Task: estimate the PBE+D3(BJ) result for HgPbF6 [P4/mmm].
Answer: mean atomic volume 21.4 Å^3/atom

Q: What does MS2 give for Ga4SbAs3 [P-43m]?
A: The mean atomic volume is 24.3 Å^3/atom.

Task: estimate the PBEsol result for AlSb [F-43m].
Answer: mean atomic volume 29.3 Å^3/atom
Experimentally, it has a volume of 28.86 Å³/atom (diffraction).

Task: estimate the PBE result for SnSi3O8 [P-4].
Answer: mean atomic volume 16.7 Å^3/atom

Task: estimate the PBEsol result for CaGa2 [P6/mmm] (started as P-3m1).
Answer: mean atomic volume 21.3 Å^3/atom

Task: estimate the r²SCAN result for δ-AuSn.
Answer: mean atomic volume 23.0 Å^3/atom
In experiments on AuSn (P63/mmc), the volume is 22.35 Å³/atom (diffraction).

Task: estimate the r2SCAN+D3(BJ) result for HfSn3S8 [P-4m2] (at 6 GPa).
Answer: mean atomic volume 20.5 Å^3/atom

Task: estimate the MACE-MPA-0 (machine-learned potential) result for ordered Si2.5Ge0.5N4 [Pm].
Answer: mean atomic volume 10.9 Å^3/atom

Q: What does PBE give for NiCu2 [I4/mmm]?
A: The mean atomic volume is 11.6 Å^3/atom.

Task: estimate the PBEsol result for Pb5Ge11 [P3m1].
Answer: mean atomic volume 28.0 Å^3/atom

Q: What does optB88-vdW give for CrS2 [P-3m1]?
A: The mean atomic volume is 17.4 Å^3/atom.

Q: What does PBEsol give for ZrNb4C2N3 [R3m] (-1.6% biaxial strain in the (0001) plane)?
A: The mean atomic volume is 10.8 Å^3/atom.

Q: What does PBEsol give for Li2Pt [P63/mmc]?
A: The mean atomic volume is 13.1 Å^3/atom.
When Li2Pt (P6/mmm) is measured, the volume is 13.52 Å³/atom (diffraction).

Q: What does optB88-vdW give for scrutinyite-type SnO2?
A: The mean atomic volume is 12.2 Å^3/atom.
When SnO2 (P42/mnm) is measured, the volume is 11.91 Å³/atom (diffraction).

Q: What does PBE give for 3C-SiC [F-43m] (-1% biaxial strain in the (111) plane)?
A: The mean atomic volume is 10.3 Å^3/atom.
When unstrained SiC (F-43m) is measured, the volume is 10.35 Å³/atom (diffraction).

Task: estimate the MACE-MPA-0 (machine-learned potential) result for In6PAs5 [Cm].
Answer: mean atomic volume 29.1 Å^3/atom

Q: What does PBEsol give for LiCaHSnO4 [P21]?
A: The mean atomic volume is 12.3 Å^3/atom.

Task: estimate the rev-vdW-DF2 result for FeTe [Cmme] (+1.2% biaxial strain in the (001) plane).
Answer: mean atomic volume 22.2 Å^3/atom
Experiment gives unstrained FeTe (P63/mmc) a volume of 17.67 Å³/atom (diffraction).

Q: What does rigid-ion Morse (force field) give for BaSrTi2O6 [P4/mmm] (-1.5% uniaxial strain along [001])?
A: The mean atomic volume is 12.4 Å^3/atom.

Q: What does r²SCAN give for CsCl-type CsBr [Pm-3m] (at 6 GPa)?
A: The mean atomic volume is 32.5 Å^3/atom.

Q: What does BLYP give for MgTi2O5 [Cmc21]?
A: The mean atomic volume is 12.1 Å^3/atom.
Experimentally, MgTi2O5 (Cmcm) has a volume of 11.37 Å³/atom (diffraction).

Task: estimate the PBEsol result for vacancy-ordered double perovskite Rb2TiCl6 [Fm-3m].
Answer: mean atomic volume 26.7 Å^3/atom
As measured, Rb2TiCl6 (Fm-3m) has a volume of 27.13 Å³/atom (diffraction).

Task: estimate the PBE result for Cd3CTe [Pmmm] (at 1 GPa).
Answer: mean atomic volume 23.3 Å^3/atom

Q: What does r²SCAN give for elpasolite Cs2NaYCl6 (at 1 GPa)?
A: The mean atomic volume is 29.6 Å^3/atom.
Measurements on Cs2NaYCl6 (Fm-3m) at ambient pressure find a volume of 30.97 Å³/atom (diffraction).

Task: estimate the PBE result for PdSe [P63/mmc] (-1% uniaxial strain along [0001]).
Answer: mean atomic volume 18.7 Å^3/atom
Experiment gives unstrained PdSe (P42/mbc) a volume of 19.50 Å³/atom (153 K, diffraction).

Task: estimate the PBEsol result for RuMo3Si8 [Cmmm].
Answer: mean atomic volume 15.0 Å^3/atom

Task: estimate the SevenNet-l3i5 (machine-learned potential) result for KYS2 [R-3m].
Answer: mean atomic volume 26.3 Å^3/atom
In the lab, it shows a volume of 25.54 Å³/atom (293 K, diffraction).

Q: What does PBEsol give for PtCuGa2 [P4/mmm]?
A: The mean atomic volume is 14.2 Å^3/atom.

Q: What does PBE give for Hf5NiSb3 [P63/mcm]?
A: The mean atomic volume is 20.2 Å^3/atom.

Q: What does PBE give for RuCo2PtSi4 [R-3m]?
A: The mean atomic volume is 12.5 Å^3/atom.

Task: estimate the rigid-ion Morse (force field) result for Ba3SrZr2O8 [Amm2] (+3% uniaxial strain along [001]).
Answer: mean atomic volume 17.1 Å^3/atom

Q: What does EAM (force field) give for AlAg [Pm-3m]?
A: The mean atomic volume is 17.9 Å^3/atom.
As measured, AlAg (R-3m) has a volume of 17.18 Å³/atom (diffraction).